formula & symmetry & case & method & remark & result & expt. \\
\hline
Sc3VO7 & C2221 & Zr substituting for V, 1 in 4 & DFT (r2SCAN) & - & calculated widest gap near the Fermi level 1.944 eV; calculated gap between filled and empty levels 0.000 eV & - \\
Mg3Cd5Te8 & Pm & neutral Mg vacancy (site 1 of 3), 32-atom cell, from the pure elements & DFT (r2SCAN) & - & defect formation energy 4.1 eV & - \\
HfZr2C3 & - & (10-10) film, about 11 Å thick ({211} on the underlying cubic axes) & hybrid DFT (HSE06) & - & density of states within about 0.2 eV of the Fermi level 0.327 states/eV per atom & - \\
RbKSr$_2$Bi$_2$ & P4mm & - & hybrid DFT (HSE06) & - & volume 47 Å³ per atom & - \\
Hf5Ti3C8 & C2/m & - & DFT (PBEsol) & - & density of states within about 0.4 eV of the Fermi level 0.254 states/eV per atom & - \\
Cs4RbCuSb2 & R-3m & (11-20) surface, 12.7 Å film & PBEsol+D3 & - & calculated smallest direct gap 0.466 eV & - \\
HfWSi & Pnma & Re substituting for W, 1 in 8 & DFT (PBEsol) & - & substitution energy 0.1 eV & - \\
IrCo2Al4 & R-3m & neutral Co-on-Ir antisite, 28-atom cell, from the pure elements & SevenNet-0 (machine-learned potential) & - & defect formation energy 0.8 eV & - \\
BiGaRbH & P3m1 & point defect Te$_{Bi}$, Te doping level: 16.7% & DFT (r2SCAN) & - & calculated gap between filled and empty levels 0.000 eV & - \\
La3Se4 & I-43d & I substituting for Se, 1 in 16 & hybrid DFT (HSE06) & - & density of states within about 0.4 eV of the Fermi level 0.538 states/eV per atom & - \\
Pb4F7I & Cmcm & neutral Pb vacancy (11-fold site), 24-atom cell & hybrid DFT (HSE06) & doubtful: the cell's symmetry or starting geometry may have kept it from a lower structure & mean outward shift of the defect site's first shell of neighbours 0.097 Å; largest shift of a host atom 0.572 Å & - \\
CoFeBaP$_2$ & I$\bar{4}$m2 & - & PET-OMat-S (machine-learned potential) & - & volume 18 Å³ per atom & - \\
NaTlCl4 & I41/a & - & TM & - & mean electron mass 0.47 electron masses & - \\
InZrSeS & R3m & point defect W$_{Zr}$, on 1 of 7 sublattice sites & DFT (LDA) & doubtful: it includes the strain energy of another functional's geometry & substitution energy 3.2 eV & - \\
AuAlTe2 & I-42d & - & WC & doubtful: it includes the strain energy of another functional's geometry & energy of formation -0.2 eV per atom & - \\
Al$_2$NiRh & P4/mmm & point defect Fe$_{Al}$ (site 1 of 2), on 1 of 12 sublattice sites & DFT (PBEsol) & - & substitution energy 1.7 eV & - \\
MoWNbTa (110) surface & F$\bar{4}$3m & film thickness 6.8 Å & DFT (r2SCAN) & - & mean distance to the nearest neighbour 2.757 Å; distance between the film's outermost nuclei 4.506 Å; shortest distance between two atoms 2.746 Å & - \\
VO$_2$ (vanadium(IV) oxide) & P$\bar{1}$ & - & DFT (PBEsol) & - & volume 11 Å³ per atom & VO2 (P21/c): volume = 9.79 Å³/atom (diffraction) \\
GaTi$_4$C$_2$S & P$\bar{6}$m2 & point defect V$_{S}^{0}$, 32-atom supercell & MGGAC & - & density of states within about 0.4 eV of the Fermi level 0.361 states/eV per atom & - \\
ZnSnO$_3$ (zinc tin trioxide) & Pnc2 & point defect Sn$_{Zn}^{0}$, 40-atom cell, chemical potentials of the pure elements & mBEEF & doubtful: it includes the strain energy of another functional's geometry & defect formation energy 2.2 eV & - \\
CsClF$_2$ & R$\bar{3}$m & point defect V$_{F}^{0}$, 32-atom supercell & DFT (r2SCAN) & - & mean outward shift of the defect site's first shell of neighbours -0.474 Å; largest shift of a host atom 0.474 Å & - \\
TiZr$_3$Sb$_2$As$_2$ & P3m1 & point defect Y$_{Zr}$ (site 2 of 3), on 1 of 12 sublattice sites & MS-PBEl & - & density of states within about 0.4 eV of the Fermi level 0.387 states/eV per atom & - \\
B$_4$P$_2$AsSb & R3m & - & DFT (LDA) & - & calculated band gap 0.4 eV & - \\
CdBaAsF (100) surface & P4/nmm & film thickness 6.6 Å & PET-MAD-S 1.6 (machine-learned potential) & - & surface energy 0.7 J/m² & - \\
Ag$_3$PO$_4$ (silver(I) phosphate) & P$\bar{1}$ & - & hybrid DFT (HSE06) & - & calculated widest gap near the Fermi level 1.770 eV; calculated gap between filled and empty levels 1.770 eV & - \\
Pd$_3$Co$_3$Fe & Imm2 & - & PBEsol+DMFT & - & largest lasting moment of a d shell in the paramagnet 2.595 μB; largest instantaneous moment of a d shell 2.816 μB & - \\
SrY2Ni4Ga2 & C2/m & (010) surface, 8.1 Å film & vdW-DF2 & - & density of states within about 0.2 eV of the Fermi level 0.876 states/eV per atom & - \\
CoRaO$_6$At (11$\bar{2}$0) surface & P312 & film thickness 5.2 Å & DFT (LDA) & doubtful: it includes the strain energy of another functional's geometry & surface energy 0.6 J/m² & - \\
SnGa$_6$Cu$_3$Ca$_3$Si$_2$ & C2 & - & DFT (PBEsol) & - & energy of formation -0.4 eV per atom & - \\
Nb$_2$TiSnS$_8$ & C2 & - & BEEF-vdW & - & volume 23 Å³ per atom & - \\
Pd$_6$PtCr & P4/mmm & - & DFT (r2SCAN) & - & density of states within about 0.4 eV of the Fermi level 1.242 states/eV per atom; spin polarisation near the Fermi level 40.07 %; largest spin moment on one atom 3.438 μB & - \\
Sn$_3$Pd$_{12}$Ta & P4/mmm & point defect Al$_{Sn}$ (site 2 of 2), on 1 of 6 sublattice sites & DFT (PBEsol) & - & density of states within about 0.4 eV of the Fermi level 0.236 states/eV per atom & - \\